First-principles data

At the HSE06 level, CsFeO2 (#46) shows a theoretical minimum direct band gap of 4.92 eV and a D_calc of 4.93 g cm⁻³.
According to r²SCAN, SrWTeO6 (#113) has a theoretical minimum direct band gap of 3.93 eV.
According to HSE06, beta-dimagnesium diphosphate has a theoretical minimum direct band gap of 7.76 eV.
At the HSE06 level, CaSiAs2 (#122) shows a theoretical minimum direct band gap of 2.00 eV.
At the HSE06 level, CuBS2 (#14) shows a theoretical minimum direct band gap of 2.42 eV. Experimentally, CuBS2 (I-42d) has a band gap of 3.61 eV (powder, UV-Vis diffuse reflectance).
According to r²SCANh, AgScS2 (R-3m) has a theoretical minimum direct band gap of 2.82 eV, a D_calc of 4.63 g cm⁻³ and an energy relative to competing phases of 26 meV per atom.
According to HSE06, AgCuO2 (#12) has a theoretical minimum direct band gap of 1.20 eV.
At the r²SCAN level, K2LaClF4 (#123) shows a theoretical minimum direct band gap of 5.67 eV.
At the PBE level, Al(OH)F2 (#98) shows a theoretical minimum direct band gap of 5.23 eV.
At the HSEsol level, K4Sb2Br3Cl9 (#2) shows a theoretical minimum direct band gap of 0.86 eV, a theoretical Eg (with SOC) of 0.70 eV, a D_calc of 2.89 g cm⁻³ and an energy relative to competing phases of 16 meV per atom.
At the HSE06 level, hexagonal caesium magnesium chloride shows a theoretical minimum direct band gap of 6.66 eV. Experiment gives it a band gap of 8.5 eV.
At the PBE level, scrutinyite-type tin(IV) oxide shows a theoretical minimum direct band gap of 1.01 eV. In experiments on SnO2 (Pbcn), the band gap is 3.74 eV (film, optical transmission).
At the HSE06 level, AgYW2O8 (#2) shows a theoretical minimum direct band gap of 3.36 eV.
At the HSE06 level, chromium monoselenide (#131) shows a theoretical minimum direct band gap of 2.08 eV.
At the HSE06 level, P2O2F4 (#1) shows a theoretical minimum direct band gap of 7.18 eV.
According to HSE06, Cs3PdH5 (#127) has a theoretical minimum direct band gap of 3.52 eV.
According to HSE06, PbSiN2 (#33) has a theoretical minimum direct band gap of 2.33 eV.
At the HSE06 level, δ-zinc(II) chloride shows a theoretical minimum direct band gap of 5.59 eV.
According to HSE06, Ba3Cd2O3S2 (#160) has a theoretical minimum direct band gap of 3.17 eV.
At the HSE06 level, MgGeAsP (#24) shows a theoretical minimum direct band gap of 1.96 eV.
At the HSE06 level, Hg2CdO2(SeO4) (#2) shows a theoretical minimum direct band gap of 2.74 eV.
According to r²SCAN, BaMnP2 (#38) has a theoretical minimum direct band gap of 0.42 eV.
According to HSE06, RbCdSb (#187) has a theoretical minimum direct band gap of 0.76 eV.
At the HSE06 level, LuAgF4 (#2) shows a theoretical minimum direct band gap of 4.53 eV and a D_calc of 7.76 g cm⁻³.